Calculated properties

Ni3Cu4 (space group C2/m)
functional: GGA-PBE
remark: doubtful
electronic density of states near the Fermi level (within about 0.2 eV): 0.828 states/eV per atom
spin polarisation near the Fermi level: -22.84 %

ZnBiSbTe4, sheet
functional: GGA-PBE
valence band maximum below the vacuum level: 4.72 eV

TaHfCN (space group P3m1)
functional: GGA-PBEsol
cell volume per atom: 11.5 Å³ per atom

ZrS (space group P4/nmm), +1% biaxial strain in the (100) plane
functional: PET-MAD-S 1.6 (machine-learned potential)
cell volume per atom: 18.9 Å³ per atom
measured: unstrained ZrS (P4/nmm): volume = 19.88 Å³/atom (diffraction)

ordered In0.5Ga0.5P (space group P3m1), -0.8% biaxial strain in the (0001) plane
functional: MACE-MPA-0 (machine-learned potential)
remark: without LO-TO splitting
highest phonon wavenumber at q = 0 (without LO–TO splitting): 340 cm-1
measured: unstrained In0.5Ga0.5P (alloy, F-43m): highest zone-centre phonon = 372 cm⁻¹ (infrared transmission)

PtCu2 (space group P-3m1), +1% biaxial strain in the (0001) plane
functional: GGA-PBE
a-axis lattice constant: 2.726 Å
lattice constant c: 6.341 Å
crystal density: 13.11 g/cc
nearest-neighbor distance averaged over all atoms: 2.583 Å
shortest bond length from Cu to its first coordination sphere: 2.530 Å
longest Cu–X distance (X = first-shell neighbor): 2.726 Å

MnTaN2 (space group P-6m2)
functional: PET-OMat-S (machine-learned potential)
remark: not the ground state
lowest zone-center optical phonon frequency (negative if imaginary): -193.8 cm-1

Ti3Mo3Si5 (space group Cm)
functional: PET-OMAD-S (machine-learned potential)
VRH shear modulus G: 66.51 GPa
Young's modulus (Voigt–Reuss–Hill average): 175.3 GPa
polycrystalline Poisson's ratio ν (Hill average): 0.318
polycrystalline P-wave velocity: 6.546 km/s
isotropic aggregate VS: 3.383 km/s
ΘD (elastic): 458.7 K